Formula  Symmetry  Case  measured  Method  Minimum direct G0W0 band gap (r2SCAN starting point) [eV]  Offset of the smallest direct gap above the band gap in G0W0 starting from r2SCAN [eV]
LiAg2SbS4  Pmn21  start: r²SCAN  -  G0W0@r2SCAN  1.83  0.00
KAlF4  P4/mbm  -  -  G0W0@r2SCAN  12.57  0.03
VBO4  I-4  -  -  G0W0@r2SCAN  5.30  0.00
AlP  Pbca  start: r²SCAN  AlP (F-43m): smallest direct gap 3.6 eV (298 K)  G0W0@r2SCAN  3.43  0.23
KNbSe2  P63/mmc  start: r²SCAN  -  G0W0@r2SCAN  1.36  0.25
InS  Pnnm  start: r²SCAN  smallest direct gap 2.44 eV (single crystal, 300 K, optical measurements)  G0W0@r2SCAN  2.71  0.28
Ba4Sr4Ca4H5F19  P-42m  start: r²SCAN  -  G0W0@r2SCAN  6.45  0.00
Ca2SnS4  Pnma  -  -  G0W0@r2SCAN  4.18  0.00
Li2Zn3Sn2S8  P-4  start: r²SCAN  -  G0W0@r2SCAN  3.26  0.00
KVO2(OH)2  P21  -  -  G0W0@r2SCAN  6.71  0.09
Ca4Al6O13  I-43m  start: r²SCAN  -  G0W0@r2SCAN  6.75  0.00
Be4TeS3  Pmn21  start: r²SCAN  -  G0W0@r2SCAN  4.65  0.15
MgZnGeSeBrCl3  P3m1  start: r²SCAN  -  G0W0@r2SCAN  3.85  0.26
Zn3SeS2  Imm2  start: r²SCAN  -  G0W0@r2SCAN  3.27  0.00
ZnH2  I-42d  -  -  G0W0@r2SCAN  6.62  1.06
CsAlW2O8  P-3m1  start: r²SCAN  -  G0W0@r2SCAN  7.52  0.00